Calculated properties

GeIn4STe6 [P-3m1]
functional: rev-vdW-DF2
calculated band gap: 0.00 eV

Hf3Ge2 [P4/mbm, tetragonal], pressurized to 2.5 GPa
functional: hybrid DFT (HSE06)
calculated band gap: 0.00 eV
experimental value: Hf3Ge2 (P4/mbm) at ambient pressure: band gap 0 eV (metallic, no gap)

Ba2AgAuTe2F2 [P-4m2, tetragonal]
functional: DFT-LDA
calculated band gap: 0.81 eV

PtPd3Ni2Si3 [Amm2], +1.5% biaxial strain in the (001) plane
functional: DFT-LDA
calculated band gap: 0.00 eV

TaHg3 [P-6m2, hexagonal]
functional: hybrid DFT (HSE06)
calculated band gap: 0.00 eV

ZnWO4 [C2/c, monoclinic]
functional: AK13
calculated band gap: 3.42 eV

pyrite-type GeN2 [Pa-3]
functional: HSEsol
calculated band gap: 3.80 eV

C2H8ZnN2O4Te2 [P2_1/c, monoclinic], pressurized to 8 GPa
functional: r2SCAN+rVV10
calculated band gap: 2.30 eV

MgZnPb2P4O16 [C2/m, monoclinic], cell parameters taken from MgZnSn2P4O16
functional: mBEEF
calculated band gap: 1.62 eV

CO2 [Pbcn, orthorhombic], pressurized to 1.5 GPa
functional: DD-r2SCANH
calculated band gap: 11.79 eV

orthorhombic-I HfO2, under +1.5% shear between [001] and [010]
functional: DFT (r2SCAN)
calculated band gap: 4.83 eV
experimental value: unstrained HfO2 (phase not stated): band gap 5.93 eV

Ti6Fe5Al [Immm, orthorhombic], pressurized to 8 GPa
functional: OFR2
calculated band gap: 0.00 eV

WRu8 [I4/mmm, tetragonal]
functional: HISS
calculated band gap: 0.00 eV

CdSnP2 chalcopyrite
functional: DFT (r2SCAN)
calculated band gap: 0.79 eV
experimental value: band gap 1.17 eV (chalcopyrite, 298 K, direct)

PtTe2O6F2 [P-3, trigonal]
functional: hybrid DFT (HSE06)
calculated band gap: 0.00 eV

Ti3Rh2Cu2Al [Pmm2, orthorhombic]
functional: DFT-LDA
calculated band gap: 0.00 eV

TiZr3SSe7 [P3m1, trigonal], (0001) plane strained biaxially by +1.2%
functional: HSE06+D3
calculated band gap: 0.85 eV

C4H11NO2Te [Pmn2_1, orthorhombic]
functional: evGW@r2SCAN
calculated band gap: 6.46 eV

DyInSe2 [R-3m, rhombohedral]
functional: optB88-vdW+U
calculated band gap: 0.00 eV

Nb3Zr2W3 [Immm, orthorhombic], under +2.4% shear between [100] and [001]
functional: DFT (PBEsol)
calculated band gap: 0.00 eV

Ti4NiGaN2 [P-6m2, hexagonal], [1-100] axis strained uniaxially by -1.5%
functional: BLYP
calculated band gap: 0.00 eV

MoO3 [Cmcm, orthorhombic], (100) plane strained biaxially by -1.6%
functional: r2SCAN+rVV10
calculated band gap: 0.36 eV
experimental value: unstrained MoO3 (orthorhombic alpha-MoO3, Pnma): band gap 3.2 eV

PbTiGeO5 [C2/c, monoclinic]
functional: hybrid DFT (HSE06)
calculated band gap: 3.20 eV

CsCaClBr2 [Cmcm, orthorhombic]
functional: hybrid DFT (HSE06)
calculated band gap: 5.92 eV

MgCd3S3Se [Pmmm, orthorhombic], (100) plane strained biaxially by +1.5%
functional: hybrid DFT (HSE06)
calculated band gap: 0.71 eV

Bi3GaS3Te3 [Pm, monoclinic], +2.4% biaxial strain parallel to (001), zero out-of-plane strain
functional: hybrid DFT (HSE06)
calculated band gap: 1.12 eV

H3Se2 [P1, triclinic], pressurized to 4 GPa
functional: DFT-LDA
calculated band gap: 0.91 eV

C10H4Cl2N2S [P-1, triclinic], pressurized to 3 GPa
functional: mTASK
calculated band gap: 1.78 eV

CuMoO4 [P4/nbm]
functional: hybrid DFT (HSE06)
calculated band gap: 0.00 eV

Cr3As [Pm-3n, cubic]
functional: hybrid DFT (HSE06)
calculated band gap: 0.00 eV

Nb3Ni4 [I4/mmm, tetragonal], (110) plane strained biaxially by -1.5%
functional: DFT (PBEsol)
calculated band gap: 0.00 eV

K2SrCdSb2 [P-4m2, tetragonal]
functional: hybrid DFT (HSE06)
calculated band gap: 1.17 eV